Simulation summary

TaSTe (R3m), sheet, 2 layers by revPBE → density of states within about 0.2 eV of the Fermi level 0.986 states/eV per atom
Sn$_{2}$GeS$_{2}$Se$_{4}$, neutral S vacancy defect (Vac$_{S}$) (next to 2 Ge and 1 Sn) in a sheet, 27-atom cell, from the pure elements by DFT-PBEsol (remark: doubtful) → defect formation energy 0.8 eV
cubic BeAlB (F-43m), (110) surface, 5.2 Å film by DFT-PBEsol → work function 4.7 eV
WMoS2Se2 (Pm), sheet, 1 layer by DFT-PBE → mean electron mass 0.40 electron masses
orthorhombic In$_{3}$Al$_{3}$AsSb$_{5}$ (Pmm2), neutral Sb-on-In antisite (Sb$_{In}$) (site 3 of 3), 24-atom cell by DFT (r2SCAN) → mean outward shift of the defect site's first shell of neighbours 0.140 Å, largest shift of a host atom 0.179 Å
trigonal Sn$_{2}$Ge$_{5}$Si (P3m1), neutral Ge-on-Si antisite (Ge$_{Si}$), 32-atom cell, from the pure elements by SevenNet-0 (machine-learned potential) → defect formation energy -0.2 eV
trigonal Ti$_{3}$CN$_{2}$ (P-3m1), (10-10) surface, 10.5 Å film by SevenNet-0 (machine-learned potential) → surface energy 2.7 J/m²
tetragonal SrCaTe$_{2}$ (P4/mmm), (110) surface, 12.9 Å film by LAK → ionization potential 4.8 eV
tetragonal Pb$_{2}$SSe (P4/mmm), (110) surface, 6.0 Å film by DFT-PBEsol → mean distance to the nearest neighbour 2.714 Å, distance between the film's outermost nuclei 2.877 Å, shortest distance between two atoms 2.652 Å
Ga2Al3As3Sb2 (R3m), (11-20) surface, 6.2 Å film by DFT-PBE (remark: doubtful: it includes the strain energy of another functional's geometry) → surface energy 0.5 J/m²
rhombohedral InAlAsSb (R3m) by DFT-PBE → lattice constant a 4.364 Å, lattice constant c 21.63 Å, density 4.728 g/cm³, mean distance to the nearest neighbour 2.646 Å, shortest distance between two atoms 2.611 Å
rhombohedral La$_{2}$IrAgSb$_{2}$ (R3m) by DFT-PBE → energy of formation -0.8 eV per atom
trigonal Zr$_{2}$TaC$_{3}$ (P-3m1), neutral Zr-on-Ta antisite (Zr$_{Ta}$), 24-atom cell by DFT (r2SCAN) → density of states within about 0.4 eV of the Fermi level 0.204 states/eV per atom
trigonal HfNb$_{2}$CN$_{2}$ (P-3m1), neutral Nb-on-Hf antisite (Nb$_{Hf}$), 24-atom cell, from the pure elements by PET-MAD-S 1.6 (machine-learned potential) → defect formation energy 2.0 eV
beta-Sn3N4 (P63/m), (0001) surface, 3.4 Å film by DFT (r2SCAN) → calculated smallest direct gap 1.657 eV [observed: bulk Sn3N4 (γ, spinel, Fd-3m): band gap 1.55 eV]
tetragonal LiBGeO$_{4}$ (I-4), (100) surface, 6.8 Å film by RPBE (remark: doubtful: it includes the strain energy of another functional's geometry) → surface energy 1.4 J/m²
monoclinic Pt$_{2}$GeSi (Pm), Al replacing Ge (Al$_{Ge}$) (site 4 of 4), 1 in 8 by DFT (r2SCAN) → substitution energy -1.5 eV
LaVGe3 (P63/mmc), Ba substituting for La, 1 in 6 by DFT (r2SCAN) → lattice constant a 6.291 Å, lattice constant c 5.696 Å, mean distance from the doped site to its 12 nearest neighbours 3.227 Å, change in volume per atom 1.248 %
tetragonal Sr$_{2}$SeS (P4/mmm), (110) surface, 15.5 Å film by DFT (r2SCAN) → mean distance to the nearest neighbour 3.039 Å, distance between the film's outermost nuclei 12.54 Å, shortest distance between two atoms 2.964 Å
orthorhombic ZrGe$_{2}$SiO$_{8}$ (Cmmm) by SevenNet-l3i5 (machine-learned potential) → energy of formation -2.2 eV per atom
rhombohedral Hf$_{2}$ZrSe$_{6}$ (R-3), 2D slab, 1 layer by HSE06@PBE → calculated band gap 1.3 eV
Cd2HgS2Se (P3m1) by HSE06@PBE → calculated band gap 1.0 eV
tetragonal YCoGa$_{5}$ (P4/mmm), Sr replacing Y (Sr$_{Y}$), 1 in 4 by DFT-PBEsol → density of states within about 0.4 eV of the Fermi level 0.345 states/eV per atom
Hf4AgCu (C2/m) by PET-MAD-S 1.6 (machine-learned potential) → volume 19 Å³ per atom
scheelite-type AgReO$_{4}$ by BLYP (remark: doubtful: it includes the strain energy of another functional's geometry) → energy of formation -1.4 eV per atom [observed: formation enthalpy -735.8 kJ/mol (evaluated thermochemical data)]
tetragonal CoNiAl$_{2}$ (P4/mmm), (110) surface, 4.0 Å film by DFT-PBEsol → work function 4.8 eV
SnGe2Se2Te (P3m1) by MACE-MPA-0 (machine-learned potential) → bulk modulus 29 GPa
AlPS$_{3}$, 2D slab by DFT-PBEsol (remark: doubtful) → density of states within about 0.4 eV of the Fermi level 0.435 states/eV per atom
rhombohedral Y$_{2}$O$_{3}$ (R-3c) by HSE06@PBE → calculated band gap 6.2 eV [observed: Y2O3 (Ia-3): band gap 5.6 eV (approximate)]
MgZn3O4 (Pm-3m) by PBE+D3(BJ) (remark: doubtful: it includes the strain energy of another functional's geometry) → energy of formation -1.7 eV per atom
orthorhombic CdZnO$_{2}$ (Pmn2$_{1}$), Fe replacing Zn (Fe$_{Zn}$), 1 in 8 by optB88-vdW (remark: doubtful: the moment doesn't fit the electron count, so bands are partly filled on this k-mesh) → net spin moment of the cell 4.886 μB, largest spin moment on one atom 3.833 μB
tetragonal CaC$_{2}$ (I4/mmm), (001) surface, 12.7 Å film by hybrid DFT (HSE06) → electron affinity 4.0 eV